| Compound | Space group | System | Method | Remark | Result | expt. |
|---|---|---|---|---|---|---|
| lanthanum zirconate | C2/m | - | DFT (PBEsol) | - | volume 17.9 Å³ per atom | La2Zr2O7 (Fd-3m): volume = 14.35 Å³/atom (diffraction) |
| TaWSi$_2$ | Pm | on the lattice of TaWAl2 | HSE03 | - | calculated band gap 0.00 eV | - |
| BaY | P$\bar{6}$m2 | - | GAM | - | volume 44.0 Å³ per atom | - |
| CdHg$_4$SeTe$_4$ | R3m | - | GAM | - | calculated band gap 0.00 eV | - |
| LaBiO2Se | P21/m | - | DFT (r2SCAN) | without LO-TO splitting | highest zone-center phonon 431 cm⁻¹ | - |
| AuCd$_5$ | P$\bar{6}$2m | - | HISS+SOC | - | density of states within about 0.2 eV of the Fermi level 0.166 states/eV per atom | - |
| MgTi$_2$B$_6$ | P6/mmm | - | DFT (PBEsol) | without LO-TO splitting | highest zone-center phonon 914 cm⁻¹ | - |
| TaVB4 | P6/mmm | - | DFT (r2SCAN) | - | phonon-limited resistivity at 300 K 10.9 μΩ cm | - |
| YScAuAg | F-43m | - | DFT (PBEsol) | - | elastic Debye temperature 205.3 K | - |
| Mg$_6$SSe$_5$ | C2/m | - | PET-OMat-S+D3(BJ) (machine-learned potential) | - | shear modulus (Hill average) 47.89 GPa; Young's modulus (Hill average) 116.3 GPa; Poisson's ratio (Hill average) 0.214; longitudinal speed of sound in a polycrystal 5.685 km/s; transverse speed of sound in a polycrystal 3.429 km/s; elastic Debye temperature 419.6 K | - |
| BaSrSn2N4 | I-4 | - | rSCAN | - | electron effective mass 0.27 electron masses | - |
| InSnSb | P3m1 | +1.5% uniaxial strain along [0001], other dimensions held | DFT (r2SCAN) | - | density of states within about 0.2 eV of the Fermi level 0.369 states/eV per atom; mean Fermi velocity 8.879 10⁵ m/s | - |
| Mo$_7$Al | Cmmm | - | BLYP | - | density of states within about 0.2 eV of the Fermi level 0.756 states/eV per atom | - |
| Sc$_2$TiN$_3$ | I4/mmm | - | rVV10 | doubtful: it includes the strain energy of another functional's geometry | formation energy -1.94 eV per atom | - |
| K$_2$CaZnSTe$_2$ | Cm | - | DFT (r2SCAN) | - | formation energy -1.31 eV per atom | - |
| In2Au4AsBi | Fmmm | on the lattice of In2Au4SbBi | DFT (PBEsol) | - | calculated band gap 0.00 eV | - |
| NbRh | P4/mmm | +2.4% shear strain between [100] and [001] | DFT (PBEsol) | - | density of states within about 0.2 eV of the Fermi level 0.812 states/eV per atom; mean Fermi velocity 6.107 10⁵ m/s; energy relative to the unstrained cell 3.159 meV/atom; shear stress 2.749 GPa | - |
| BaSr$_2$Sc$_4$O$_9$ | R$\bar{3}$m | - | DFT (PBEsol) | - | electron effective mass 0.61 electron masses | - |
| Rh5Sn | Cmmm | - | DFT-LDA | - | density of states within about 0.4 eV of the Fermi level 1.146 states/eV per atom | - |
| BaPbLu$_4$O$_8$ | Amm2 | +3% biaxial strain in the (001) plane, other dimensions held | MS0 | - | calculated smallest direct gap 3.104 eV | - |
| Nb$_2$TiSiC$_4$ | P3m1 | +1.5% shear strain between [1-100] and [0001] | DFT (PBEsol) | - | density of states within about 0.2 eV of the Fermi level 0.417 states/eV per atom; energy relative to the unstrained cell 0.501 meV/atom; shear stress 0.907 GPa | - |
| Mg$_3$ZnSi$_4$O$_{12}$ | C2 | - | DFT (r2SCAN) | doubtful | hole mass (harmonic mean over directions) 3.477 m_e | - |
| BaAsO$_3$ | R3m | - | hybrid DFT (HSE06) | doubtful: two programs disagree under PBEsol | calculated band gap 2.94 eV | - |
| Hf$_2$ZrSnSe$_4$S$_4$ | C2/m | - | rev-vdW-DF2 | - | density of states within about 0.4 eV of the Fermi level 0.199 states/eV per atom | - |
| TiAlH$_6$ | R$\bar{3}$ | on the lattice of CrAlH6 | hybrid DFT (HSE06) | doubtful: the run may have ended in a false, metastable or unconverged electronic or spin state | lowest optical phonon at the zone centre (negative if imaginary) -1289 cm⁻¹ | - |
| ordered Cd$_{0.5}$Zn$_{0.5}$S | P$\bar{4}$m2 | +0.8% uniaxial strain along [001] | DFT (PBEsol) | - | calculated smallest direct gap 1.335 eV | - |
| ordered Hg$_{0.25}$Cd$_{0.75}$Te | Amm2 | - | hybrid DFT (HSE06) | - | calculated band gap 0.97 eV | Hg0.25Cd0.75Te (alloy, F-43m): optical gap = 1.15 eV (film, electrodeposited as x = 0.72, annealed at 300 C with Hg loss, optical absorption) |
| Cd$_3$PbSn$_2$Se$_4$Te$_2$ | C2 | - | hybrid DFT (HSE06) | doubtful | hole mass (harmonic mean over directions) 0.193 m_e | - |
| Ba2HgSOBr2 | Cm | - | DFT (r2SCAN) | doubtful: the cell and its end members may not have kept one structure | energy of mixing from Ba2HgO2Br2 and Ba2HgS2Br2 in the C2/m structure 40.51 meV/atom | - |
| alpha-PbO | P4/nmm | -0.8% uniaxial strain along [100] | r2SCAN+rVV10 | - | calculated smallest direct gap 2.666 eV | unstrained PbO (P4/nmm): smallest direct gap = 2.84 eV (300 K, optical absorption) |
| AuCd-type NbPt | - | - | WC | - | density of states within about 0.2 eV of the Fermi level 0.854 states/eV per atom; mean Fermi velocity 4.062 10⁵ m/s | - |
| Pb$_2$SnS$_2$Te | P$\bar{3}$m1 | - | DFT (r2SCAN) | - | formation energy -0.51 eV per atom | - |